Calculated properties

compound	symmetry	case	lab value	functional	result
monoclinic Y2In4O9	Cm	(001) in-plane biaxial strain of -1%	-	r2SCAN	theoretical minimum direct energy gap 2.329 eV
monoclinic C6H6N2OS2	P2_1	pressure: 0.5 GPa	-	vdW-DF2	theoretical minimum direct energy gap 1.621 eV
spinel CdGa2O4	Fd-3m	pressure: 4 GPa	CdGa2O4 (Fd-3m) at ambient pressure: band gap = 3.5 eV (powder, diffuse reflectance)	GW (G₀W₀@PBE)	theoretical minimum direct energy gap 3.426 eV
rhombohedral InAlO3	R3c	-	-	LDA	theoretical minimum direct energy gap 2.428 eV
C18H14O2Se2	P-1	on the lattice of C18H14O2S2	-	rVV10	theoretical minimum direct energy gap 0.903 eV
ilmenite-type MgGeO3	R-3	-	MgGeO3 (Pbca): optical gap = 5.68 eV (polycrystal, 295 K, diffuse reflectance)	DD-r2SCANH	theoretical minimum direct energy gap 7.650 eV
SrPbW2O8	I-4	-	-	HSE06	theoretical minimum direct energy gap 5.230 eV; directionally averaged hole effective mass (harmonic mean) 2.167 m0
monoclinic CuInBr4	C2/m	(100) in-plane biaxial strain of -2.4%	-	GLLB-SC	theoretical minimum direct energy gap 2.256 eV
Bi4As2Se3	P-3m1	-	-	LDA	theoretical minimum direct energy gap 0.273 eV
orthorhombic CSe	Pnma	-	-	B3LYP	theoretical minimum direct energy gap 4.545 eV
cubic KYHfTiO6	F-43m	-	-	HSE06	theoretical minimum direct energy gap 3.806 eV; directionally averaged hole effective mass (harmonic mean) 1.141 m0
trigonal Pb3Y2MoO9	P-3m1	-	-	r2SCAN-L	theoretical minimum direct energy gap 2.287 eV
Ba3SrNi4O8	Imm2	+1% uniaxial strain along [001]	-	PBEsol	theoretical minimum direct energy gap 0.316 eV
rhombohedral PbGe6Se3Te4	R3m	-	-	r2SCAN+rVV10	theoretical minimum direct energy gap 0.641 eV
rhombohedral SrCdS2O8	R-3	lattice fixed to that of SrMgS2O8	-	PBEsol+D3(BJ)	theoretical minimum direct energy gap 5.015 eV
orthorhombic Ca2BiInS5	Cmc2_1	pressure: 6 GPa	-	r2SCAN	theoretical minimum direct energy gap 2.239 eV